Computed values

1. Pb2CdI6 in P-31m, at 1.5 GPa: HSE06+D3 calculated energy gap 2.9 eV
2. NiAs-type AuSn: MACE-MPA-0 (machine-learned potential) volume 24 Å3/atom; vs lab value: volume 22.35 Å³/atom (diffraction)
3. Fe3Pt2Pd in P4/mmm: EAM (force field) volume 13 Å3/atom
4. Ti3STe5 in P3m1: rVV10 (remark: without LO-TO splitting) maximum zone-center phonon frequency (no LO-TO splitting) 297 cm-1
5. ZnP2 (zinc diphosphide) in Pna21: SCAN+rVV10 volume 19 Å3/atom; vs lab value: ZnP2 (P43212): volume 19.82 Å³/atom (diffraction)
6. SiGeS3Se in P1: HSE06+D3(BJ) volume 25 Å3/atom
7. ordered Ba0.8Sr0.2Te in R-3m, ε_[0001] = +3.6%, uniaxial: DFT-r2SCAN energy difference ΔE with respect to the unstrained lattice 6.033 meV atom⁻¹, σ (uniaxial, tension positive) 1.301 GPa
8. Ti3Ir2NiAl3 in P-62m: MACE-MPA-0 (machine-learned potential) volume 15 Å3/atom
9. Sc2GeS4 in C2/m: DFT-HSE06 calculated smallest direct gap 1.635 eV
10. ilmenite NiTiO3 in R-3: DFT-HSE06 (remark: not the ground state) volume 10 Å3/atom; vs lab value: volume 10.11 Å³/atom (diffraction)
11. MgMnO2 in P4/mmm: PET-OMat-S (machine-learned potential) (remark: not the ground state) bulk modulus K 143 GPa
12. CdZn3W4O16 in P2: DFT-r2SCAN (remark: doubtful: it includes the strain energy of another functional's geometry) ΔH_f -2.1 eV per atom
13. Li2Zn2PSb in R3m: revPBE0 volume 19 Å3/atom
14. Hf6NiPt in Pm-3: DFT-HSE06 density of electronic states g(E) within roughly 0.2 eV on either side of the Fermi level 0.846 states/eV per atom, G_H 17.87 GPa, isotropic Young's modulus in the Voigt–Reuss–Hill (VRH) scheme 51.35 GPa, elastic stiffness c11 207.2 GPa, elastic stiffness c12 99.49 GPa, elastic stiffness c44 6.64 GPa
15. TaTi3Mo4 in Pmm2: DFT-PBEsol (remark: without LO-TO splitting) maximum zone-center phonon frequency (no LO-TO splitting) 332 cm-1
16. Rb2SrCd2S4 in C2/m, +2% biaxial strain in the (001) plane: DFT-r2SCAN static relative permittivity 10